KCuSe (P63/mmc): calculated and measured properties

Lattice constant a. Calculations give 4.157 Å with r2SCAN meta-GGA and 4.199 Å with HSE06 hybrid DFT. In the lab it is 4.18 Å.

Volume. Calculations give 25.05 Å³/atom with DFT (PBE), 24.65 Å³/atom with HSE06 hybrid DFT, 23.59 Å³/atom with HSEsol, 23.43 Å³/atom with PET-OMAD-S (machine-learned potential), 22.16 Å³/atom with DFT-LDA, 23.71 Å³/atom with r2SCAN+D4, 23.55 Å³/atom with DFT (PBEsol), 23.86 Å³/atom with vdW-DF3-opt2, 24.01 Å³/atom with MS2, 24.26 Å³/atom with PET-MAD-S 1.6 (machine-learned potential), 24.06 Å³/atom with r2SCANh, 24.68 Å³/atom with PET-OMat-S (machine-learned potential), 24.08 Å³/atom with r2SCAN meta-GGA and 23.98 Å³/atom with optB86b-vdW. Measurements give 24.06 Å³/atom (diffraction).

Lattice constant c. Calculations give 9.694 Å with HSE06 hybrid DFT and 9.654 Å with r2SCAN meta-GGA. In the lab it is 9.54 Å (diffraction).